Computed values

HSE06 hybrid DFT run on MgAl2GeP4 (Pmn21) finished: calculated least direct gap = 2.49 eV
HSE06 hybrid DFT run on Cd1 Mn1 O5 Si1 (C2/c, monoclinic) finished: calculated least direct gap = 3.47 eV
HSE06 hybrid DFT run on GdNbO4 (I41/amd) finished: calculated least direct gap = 5.73 eV; vs lab value: GdNbO4 (monoclinic fergusonite, C2/c): band gap 4.93 eV (powder, UV-vis diffuse reflectance)
HSE06 hybrid DFT run on Rb3AlP2 (Ibam) finished: calculated least direct gap = 1.29 eV
HSE06 hybrid DFT run on UV2O8 (Pnma) finished: calculated least direct gap = 3.92 eV
HSE06 hybrid DFT run on Bi2 K3 O12 P3 (C2/c, monoclinic) finished: calculated least direct gap = 5.34 eV, calculated band gap with spin-orbit coupling = 4.53 eV
HSE06 hybrid DFT run on Ho3 S6 Sc1 (Ia-3, cubic) (remark: 4f levels left out) finished: calculated least direct gap = 3.02 eV, calculated band gap with spin-orbit coupling = 2.97 eV
HSE06 hybrid DFT run on S4 Sc2 Sr1 (Cmcm, orthorhombic) finished: calculated least direct gap = 2.22 eV, calculated band gap with spin-orbit coupling = 1.77 eV
HSE06 hybrid DFT run on Co1 Ir1 S1 Sn1 Te2 (P21, monoclinic) finished: calculated least direct gap = 1.07 eV
HSE06 hybrid DFT run on M-type gadolinium orthotantalate finished: calculated least direct gap = 5.86 eV
HSE06 hybrid DFT run on strontium pyrosulfate (Pa-3, cubic) finished: calculated least direct gap = 7.37 eV
HSE06 hybrid DFT run on hafnium titanate (C2/c, monoclinic) finished: calculated least direct gap = 4.91 eV, calculated band gap with spin-orbit coupling = 4.82 eV; vs lab value: HfTiO4 (orthorhombic, Pbcn): optical gap 3.42 eV (film, as deposited, indirect allowed transition, XPS Hf:Ti 0.48:0.52, optical absorption)
HSE06 hybrid DFT run on hexagonal digallium trisulfide (P61, hexagonal) finished: calculated least direct gap = 2.93 eV, calculated band gap with spin-orbit coupling = 2.93 eV; vs lab value: Ga2S3 (Cc): band gap 3.2 eV
HSE06 hybrid DFT run on Cu2 Rb1 Ta1 Te4 (Ama2, orthorhombic) finished: calculated least direct gap = 1.79 eV, calculated band gap with spin-orbit coupling = 1.71 eV
HSE06 hybrid DFT run on Au2 F8 Mg1 (P21/c, monoclinic) finished: calculated least direct gap = 4.20 eV
HSE06 hybrid DFT run on hafnium carbodiimide (R-3, rhombohedral) finished: calculated least direct gap = 4.39 eV
HSEsol run on wurtzite boron nitride finished: calculated least direct gap = 10.00 eV, density = 3.57 g/cm³, energy above competing phases = -1261 meV/atom; vs lab value: density 3.48 g/cm³ (wurtzite, 300 K); BN (hexagonal (layered), P63/mmc): smallest direct gap 6.42 eV (film, 300 K, photocurrent excitation spectroscopy)
HSE06 hybrid DFT run on Ca2 Cl7 Rb3 (I4/mmm, tetragonal) finished: calculated least direct gap = 6.51 eV
r2SCAN+rVV10 run on RbHgI3 (Pnma) finished: calculated least direct gap = 1.98 eV
HSE06 hybrid DFT run on strontium monouranate (Cmmm, orthorhombic) finished: calculated least direct gap = 3.92 eV
HSE06 hybrid DFT run on Ac4 Ga1 N5 (Cmc21, orthorhombic) finished: calculated least direct gap = 1.59 eV, calculated band gap with spin-orbit coupling = 1.47 eV
HSE06 hybrid DFT run on Co1 Cr1 O4 Sc1 (P4122, tetragonal) finished: calculated least direct gap = 3.90 eV
r2SCAN meta-GGA run on N3 Na1 Si2 (Cmc21, orthorhombic) finished: calculated least direct gap = 5.00 eV
HSE06 hybrid DFT run on Ag1 Cr2 F7 (P-1, triclinic) finished: calculated least direct gap = 3.20 eV
HSE06 hybrid DFT run on Cu1 In1 S4 Si1 (Cmcm, orthorhombic) finished: calculated least direct gap = 0.83 eV, calculated band gap with spin-orbit coupling = 0.84 eV
r2SCAN+rVV10 run on Cs2Rb2PdTe2Cl2 (Cmmm) finished: calculated least direct gap = 1.48 eV
HSE06 hybrid DFT run on Rb1 Sb1 Sr1 (P4/nmm, tetragonal) finished: calculated least direct gap = 1.92 eV, calculated band gap with spin-orbit coupling = 1.78 eV
r2SCAN+rVV10 run on Ba2 Na6 Sr1 Te6 (Pnma, orthorhombic) finished: calculated least direct gap = 2.53 eV
HSE06 hybrid DFT run on AgAlSnSe4 (Imma) finished: calculated least direct gap = 0.79 eV, density = 5.62 g/cm³, energy above competing phases = 35 meV/atom
r2SCANh run on spinel trigermanium tetranitride finished: calculated least direct gap = 3.47 eV, calculated band gap with spin-orbit coupling = 3.41 eV, density = 6.64 g/cm³, energy above competing phases = 118 meV/atom; vs lab value: density 6.57 g/cm³ (γ, spinel)
HSE06 hybrid DFT run on S19 W10 (Pmc21, orthorhombic) finished: calculated least direct gap = 0.48 eV
HSE06 hybrid DFT run on Ba4 Ca1 O5 (R-3m, rhombohedral) finished: calculated least direct gap = 4.02 eV